trigonal AlBN2 (#156), (11-20)-oriented surface, t_film = 5.7 Å; GGA-PBEsol; mean distance to the nearest neighbour 1.547 Å; distance between the film's outermost nuclei 4.652 Å; shortest distance between two atoms 1.448 Å
tetragonal Ga3AsSb2 (#119), neutral Li_i defect, 30-site supercell, all Δμ = 0 relative to the elemental phases; GGA-PBE (remark: doubtful: it includes the strain energy of another functional's geometry); formation energy -0.31 eV
TaNb2CN2 (Immm), (001) surface, 18.7 Å film; GGA-PBEsol; density of states within about 0.2 eV of the Fermi level 0.430 states/eV per atom
GeS (R3m); GGA-PBEsol; volume 19.3 Å³/atom [experimental value: GeS (Pnma): volume 20.48 Å³/atom (diffraction)]